DFT (r2SCAN) predicts that a (110)-oriented slab of gallium arsenide (GaAs) (about 8 Å thick, with Sb for the outermost As) has an electron affinity of 3.86 eV. DFT-PBEsol predicts that a (10-10)-oriented surface of wurtzite cadmium selenide (3.7 Å film) has an electron affinity of 3.89 eV. As measured, CdSe (wurtzite, P63mc) has an electron affinity of 4.95 eV (300 K). DFT-PBEsol predicts that a (110)-oriented surface of BO4Ta (I41/amd) (6.6 Å film) has an electron affinity of 4.65 eV. r2SCAN+D4 predicts that a two-dimensional (2D) nanosheet of cadmium chloride (CdCl2) (R-3m) (1 layer) has an electron affinity of 3.67 eV. hybrid DFT (HSE06) gives a (110)-oriented surface of rock-salt lead selenide (Fm-3m) (8.6 Å film) an electron affinity of 3.39 eV. When PbSe (Fm-3m) is measured, the electron affinity is 4.2 eV. HSE06@PBE predicts that a (010)-oriented surface of As2GeOSi (Cc) (12.7 Å film) has an electron affinity of 4.01 eV. DFT-PBEsol predicts that a two-dimensional (2D) nanosheet of silicon phosphide (SiP) has an electron affinity of 4.00 eV. PBE+D3(BJ) predicts that a sheet of CdCl2-type NiCl2 (R-3m) (1 layer) has an electron affinity of 5.38 eV. DFT (LDA) gives a two-dimensional (2D) nanosheet of BrIPb (P3m1) (2 layers) (remark: doubtful) an electron affinity of 4.53 eV. DFT-PBEsol predicts that the (110) surface of rock-salt NaCl (Fm-3m) (21.8 Å film) has an electron affinity of 1.85 eV. Experiment gives NaCl (rock salt, Fm-3m) an electron affinity of 0.5 eV (single crystal, from lowering of Na work function at Na colloids in NaCl, photoconductivity versus photoemission threshold). DFT-PBEsol predicts that a (100)-oriented surface of yttrium chromite (YCrO3) (Pnma) (11.0 Å film) (remark: not the ground state) has an electron affinity of 3.53 eV. PBE0@PBE predicts that the (010) surface of alpha-PbF2 (Pnma) (7.7 Å film) has an electron affinity of 1.61 eV. PBE+D3(BJ) predicts that a two-dimensional (2D) nanosheet of SSb2Te2 (R3m) (1 layer) (remark: doubtful) has an electron affinity of 3.93 eV. PBE+D3(BJ) gives a (0001)-oriented surface of corundum-type indium oxide (R-3c) (9.8 Å film) an electron affinity of 4.83 eV. As measured, In2O3 (Ia-3) has an electron affinity of 4.3 eV. DFT-PBE predicts that a (110)-oriented surface of HfSiTe4 (Cmc21) (7.6 Å film) has an electron affinity of 4.26 eV. DFT-PBE predicts that a (111)-oriented surface of silicon (Si) (6.3 Å film, hydrogen-capped) has an electron affinity of 3.50 eV. DFT (r2SCAN) gives a (110)-oriented surface of B2 cesium chloride (5.6 Å film) an electron affinity of 0.59 eV. LAK gives a (001)-oriented surface of KS2Sb (C2/c) (11.7 Å film) an electron affinity of 3.15 eV. DFT-PBEsol predicts that the (11-20) surface of HgZnS2 (P3m1) (7.9 Å film) has an electron affinity of 4.38 eV. HSE06@PBE gives a two-dimensional (2D) nanosheet of ordered InSe0.5S0.5 (R3m) (4 layers) (remark: doubtful) an electron affinity of 5.03 eV. HSE06@PBE predicts that a two-dimensional (2D) nanosheet of ordered GaSe0.625Te0.25S0.125 has an electron affinity of 3.52 eV. DFT (LDA) predicts that V(P)^× in a sheet of iron phosphorus trisulfide (FePS3) (30-atom cell) has an electron affinity of 4.90 eV. optB88-vdW predicts that a (110)-oriented surface of ordered InP0.5As0.5 (I-42d) (6.4 Å film) has an electron affinity of 4.45 eV. rev-vdW-DF2 predicts that a two-dimensional (2D) nanosheet of ordered W0.5Mo0.5S0.5Te1.5 (Pmc21) (2 layers) (remark: doubtful) has an electron affinity of 3.82 eV. DFT-PBEsol predicts that a (100)-oriented surface of O5TiW (Pmn21) (3.8 Å film) has an electron affinity of 4.25 eV. PBE0@PBE gives a (110)-oriented surface of chalcopyrite zinc tin phosphide (8.0 Å film) an electron affinity of 3.96 eV. When ZnSnP2 (chalcopyrite, I-42d) is measured, the electron affinity is 4.25 eV. DFT-PBE gives a (11-20)-oriented surface of BaCuP (P63/mmc) (6.1 Å film) an electron affinity of 2.32 eV. DFT-PBEsol gives a sheet of Ge2TeSe an electron affinity of 3.43 eV. r2SCAN+D3(BJ) predicts that a two-dimensional (2D) nanosheet of CdMoO6Te (P-421m) (2 layers) has an electron affinity of 4.88 eV. DFT-PBEsol predicts that a (110)-oriented surface of body-centered tetragonal zinc oxide (5.9 Å film) has an electron affinity of 4.87 eV. Experiment gives ZnO (phase not stated) an electron affinity of 4.1 eV (from conduction band level). HSE06@PBE predicts that a two-dimensional (2D) nanosheet of orthorhombic germanium monosulfide (Pnma) (1 layer) has an electron affinity of 3.03 eV. In the lab, GeS (Pnma) shows an electron affinity of 4.11 eV (photoemission ionisation energy minus band gap). DFT (LDA) gives a (100)-oriented surface of potassium tetrafluorogallate (KGaF4) (I-4m2) (14.9 Å film) an electron affinity of 4.53 eV.